Formula  Space group  Case  Method  Remark  Result  experimental value
cubic CSe2  No. 205  pressure: 6 GPa  DD-r2SCANH  -  calculated band gap Eg 2.7 eV  -
orthorhombic AuTa3  No. 65  pressure: 8 GPa  TPSS  -  atomic volume 17 Å^3/atom  AuTa3 (Pm-3n) at ambient pressure: volume = 17.78 Å³/atom (diffraction)
monoclinic GeSiO3  No. 13  -  GGA-PBEsol  -  ε(0) 10  -
cubic Re2V  No. 227  using the VMn2 cell parameters  LDA (VWN)  -  density of states within about 0.2 eV of the Fermi energy 1.142 states/eV per atom  -
rhombohedral Al2MgGeO6  No. 146  -  SCAN+rVV10  -  calculated minimum direct band gap 5.333 eV  -
rhombohedral Al4CoNi2  No. 166  -  GGA-PBEsol  -  lowest q = 0 optical phonon frequency ν_opt (minus sign if imaginary) 119.5 cm-1  -
orthorhombic CuPtFe  No. 44  parallel spin alignment  GGA-PBEsol  -  cell length a 2.677 Å; cell length b 3.658 Å; cell parameter along the c axis 7.826 Å; ρ 13.63 g/cm³; average nearest-neighbor distance 2.593 Å  -
monoclinic Mo2V2Se3Te5  No. 8  pressure: 8 GPa  r2SCAN+rVV10  -  atomic volume 21 Å^3/atom  -
rhombohedral Mn3CrV2  No. 166  using the Mo2CrMn3 cell parameters  r²SCAN  -  density of states within about 0.2 eV of the Fermi energy 1.680 states/eV per atom  -
tetragonal AuCs5O2Te  No. 123  -  r²SCAN  doubtful  direction-averaged hole mass mh (harmonic mean) 1.890 m0  -
tetragonal CoLaGe  No. 129  biaxial ε∥ = -0.75%, (001) plane  mBEEF  -  density of states within about 0.2 eV of the Fermi energy 0.556 states/eV per atom; spin polarisation near the Fermi level 5.42 %; largest on-site spin moment 0.646 μB  -
monoclinic MgAgPS2O2  No. 5  -  DD-RSH-CAM  -  calculated band gap Eg 4.8 eV  -